DFT-r2SCAN run on Ti4SbAsN2 (P-6m2, hexagonal) finished: volume = 13.7 Å^3/atom
DFT-r2SCAN run on CuFe4Ti (F-43m, cubic) finished: first-neighbor distance r(Fe–Fe) = 2.37 Å, minimum titanium–iron bond distance d_min = 2.79 Å, minimum iron–copper bond distance d_min = 2.80 Å
r²SCAN+rVV10 run on Y3La4CaSe8 (R-3m, rhombohedral) finished: minimum yttrium–selenium bond distance d_min = 2.88 Å, minimum calcium–selenium bond distance d_min = 2.89 Å, minimum lanthanum–selenium bond distance d_min = 3.04 Å
r²SCAN+rVV10 run on Tl3NaRb2Cl6 (C2/m, monoclinic) finished: theoretical E_gap = 3.87 eV
DFT-r2SCAN run on FeCr5V6 (Immm, orthorhombic) finished: bulk elastic modulus = 130 GPa
DFT-r2SCAN run on PuSrRa2O6 (P21/c, monoclinic) finished: net magnetic moment μ = 0.00 μB per atom
DFT-r2SCAN run on TiYS3 (Pnma, orthorhombic) finished: magnetisation μ0M = 0.12 T, spin polarization at EF = 100 %
r²SCAN shifted to the HSE06 gap run on Al2CaC2 (P-3m1, trigonal) finished: refractive index at 589 nm (E ⊥ c) = 2.89, n (E ∥ c, λ = 589 nm) = 3.10
r²SCAN+rVV10 run on PdCs2I2Cl2 (Pmm2, orthorhombic) finished: energy separation ΔE to the next valence band = 0.00 eV
DFT-r2SCAN run on Ga3Pt4PdLa2 (P-4m2, tetragonal) finished: free-carrier plasma frequency = 3.55 eV, vF,rms = 4.98 ×10⁵ m/s, ρ·λ = 20.4 ×10⁻¹⁶ Ω m², lowest free-carrier plasma energy = 3.00 eV, maximum plasma frequency = 3.80 eV, figure of merit ρλ along the optimal transport axis = 17.4 ×10⁻¹⁶ Ω m²
DFT-r2SCAN run on Heusler Fe2CrGa (Fm-3m) finished: avg. Bader vol. (Fe) = 12.2 Å³, avg. Bader vol. (Cr) = 11.1 Å³, avg. Bader vol. (Ga) = 13.2 Å³
DFT-r2SCAN run on indium sulfide (In2S3) (C2/m, monoclinic) finished: bulk elastic modulus = 48 GPa; vs measured: In2S3 (I41/amd): bulk modulus 63 GPa (powder, high-pressure X-ray diffraction)
r²SCAN+rVV10 run on TaBSe (R-3m, rhombohedral) finished: partial DOS of Ta 5d states at EF per eV and Ta atom = 0.32, partial DOS of B 2p states at EF per eV and B atom = 0.044, partial DOS of Se 4p states at EF per eV and Se atom = 0.10
DFT-r2SCAN run on monoclinic Cu2SiS3 finished: hole effective mass at 8 degrees from the crystallographic c direction = 0.48 mₑ, effective mass of holes at 8° to the bc-plane normal = 1.4 mₑ, hole mass along the b-axis = 3.4 mₑ
DFT-r2SCAN run on InY2LaN (P4/mmm, tetragonal) finished: unscreened Drude plasma energy = 3.04 eV, lowest bulk plasmon energy = 0.60 eV, interband absorption onset energy = 0.64 eV, above-plasmon transparency window width = 0.04 eV, opaque-surface solar absorptance α_sol = 50 %, T_lum (film thickness 10 nm) = 28 %
r²SCAN+rVV10 run on CrRb2Se2 (Ibam, orthorhombic) finished: ΔHf = -1.07 eV atom⁻¹
DFT-r2SCAN run on Lu4Sr3O9 (R32, rhombohedral) finished: effective hole mass parallel to the ab plane = 6.0 mₑ, effective mass of holes in the c direction = 1.2 mₑ
DFT-r2SCAN run on La2MnScS5 (Cmc21) finished: ΔHf = -2.12 eV atom⁻¹
DFT-r2SCAN run on Ti2Ni2Cu2GaAl (P-4m2) finished: occupation n_4s per Ga atom = 1.2, mean energy of the filled gallium 4s states measured from the Fermi level = -7.53 eV, occupation n_4p per Ga atom = 2.9, mean energy of the filled gallium 4p states measured from the Fermi level = -3.49 eV, occupation n_3p per Al atom = 2.8, mean energy of the filled aluminum 3p states measured from the Fermi level = -3.42 eV
DFT-r2SCAN run on NaGd(SO4)2·H2O (P3221, trigonal) finished: theoretical E_gap = 4.71 eV
r²SCAN+rVV10 run on FeCoS2 (Aem2, orthorhombic) finished: ratio of bulk modulus to shear modulus = 1.48, compressional wave velocity = 3.95 km s⁻¹, shear sound velocity = 2.36 km s⁻¹, Debye sound velocity vD = 2.61 km s⁻¹, characteristic Debye temperature Θ = 299 K, κL,min = 0.71 W m-1 K-1
DFT-HSE06 run on V4Bi3GdO16 (C222, orthorhombic) finished: theoretical band-gap energy (incl. SOC) = 3.76 eV
DFT-r2SCAN run on Zr4NS5 (C2/m, monoclinic) (remark: metallic, and in good metals electrons carry most of the heat) finished: ratio of bulk modulus to shear modulus = 1.42, compressional wave velocity = 5.84 km s⁻¹, shear sound velocity = 3.52 km s⁻¹, Debye sound velocity vD = 3.89 km s⁻¹, characteristic Debye temperature Θ = 433 K, κL,min = 1.0 W m-1 K-1
DFT-r2SCAN run on Cr2Ta (P63/mmc, hexagonal) finished: real part of the dielectric constant at a wavelength of 633 nm = 12, Im(ε) at 633 nm = 40